## Li₃BaCuSe₃ [Cmme]
r2SCAN+rVV10 results
formation enthalpy: -1.40 eV per atom

## CoVF8 [P21]
r2SCAN+rVV10 results
mass density: 3.36 g/cm3
formation energy with respect to competing phases: 9 meV/atom
E_coh per atom: 4.34 eV per atom

## Ag(BF4)F [P4/n]
DFT-PBE results
average volume per atom: 13.8 Å³/atom
measured: volume 12.86 Å³/atom (diffraction)

## TbMgZn [P-62m]
DFT-PBE results
remark: 4f moments left out
net spin moment: 0.00 μB/atom

## Cd3BeS4 [P63mc]
DFT-HSE06 results
calculated E_gap: 2.77 eV

## CaGdBi [P6₃/mmc]
DFT-PBE results
maximum magnetic moment on an individual atom: 7.36 Bohr magnetons
magnetization: 0.00 T
magnitude of the spin polarisation of the Fermi-level density of states: 0.0 %
energy of the lowest non-ferromagnetic order relative to the ferromagnetic state: -16 meV per magnetic atom

## PbBiO2Br [P4/mmm]
r2SCAN+rVV10 results
mass density: 8.68 g/cm3
E_coh per atom: 3.93 eV per atom

## La4Cu3Sb8 [I-42m]
r2SCAN+rVV10 results
formation enthalpy: -0.89 eV per atom

## Ce₃B₁₀C₄ [Amm2]
DFT-r2SCAN results
maximum magnetic moment on an individual atom: 0.88 Bohr magnetons
magnetization: 0.20 T
magnitude of the spin polarisation of the Fermi-level density of states: 46 %
energy of the lowest non-ferromagnetic order relative to the ferromagnetic state: 22 meV per magnetic atom

## URuSi [Pnma]
DFT-r2SCAN results
average volume per atom: 17.2 Å³/atom

## Cs₄Au₂(CN)Cl [Cm]
r2SCAN+rVV10 results
mass density: 5.67 g/cm3
formation energy with respect to competing phases: 41 meV/atom
E_coh per atom: 3.52 eV per atom

## Au₃Ga [Pmmn]
DFT-r2SCAN results
average volume per atom: 17.3 Å³/atom

## CuTeSeBr [P2₁/c]
r2SCAN+rVV10 results
mass density: 5.46 g/cm3
formation energy with respect to competing phases: -23 meV/atom
E_coh per atom: 2.97 eV per atom

## Eu₄PdPt₃ [Pmm2]
DFT-r2SCAN results
average volume per atom: 24.4 Å³/atom

## Cs₄Ag₃SrF₁₂ [Im-3]
DFT-PBE results
net spin moment: 0.05 μB/atom

## (S₄)(BBr₄)₂ [P-1]
r2SCAN+D4 results
net spin moment: 0.00 μB/atom